Computed values

r2SCAN+rVV10 predicts that α-MoCl3 [C2/m] has a mass density of 3.70 g/cm^3, an E_hull (compound itself excluded from the hull) of -88 meV/atom and a cohesive energy per atom of 3.75 eV/atom. Experiment gives it a density of 3.74 g/cm³ (α).

r2SCAN+rVV10 gives Bi3O3(OH)S [Cmc2_1] (species: O2) an energy released on O2 uptake of 4.22 eV per molecule and an O2 mass uptake (step 1) of 1.0 %.

DFT-r2SCAN gives LiScAgSi2 [I-4m2] a total magnetic moment per atom of 0.0 μB per atom.

DFT-r2SCAN predicts that TaVW4C3 [Cm] has a total magnetic moment per atom of 0.0 μB per atom.

r2SCAN0 predicts that LiYF4 [I41/a] has an atomic volume of 12 Å³/atom. Experimentally, it has a volume of 11.93 Å³/atom (diffraction).

DFT-r2SCAN gives Co3Se4O10Cl2 [C2/m] an atomic volume of 15 Å³/atom.

DFT-r2SCAN predicts that TlCrBr3 [C2/c] has a ferromagnetic stabilization energy at fixed geometry of -28.5 meV per magnetic atom, a shift in FM stabilisation energy relative to antiparallel order for each 1% of volume expansion of 1.12 meV per magnetic atom, a relative volume difference between parallel and antiparallel spin alignments (parallel minus antiparallel) of 0.78 %, a FM/AFM ratio of local magnetic moment magnitudes of 1.01, a relative decrease in the AFM stabilization energy for a 1% volume expansion of 3.9 % and a stabilisation energy of antiparallel over parallel spin order on the same fixed structure of 29 meV per magnetic atom.

r2SCAN+U predicts that Ag3Ti2F14 [P-1] has a maximum local magnetic moment of 0.44 μB, a saturation magnetisation μ_0M_s of 0.04 T and a modulus of the electron spin polarization P(EF) of 100 %.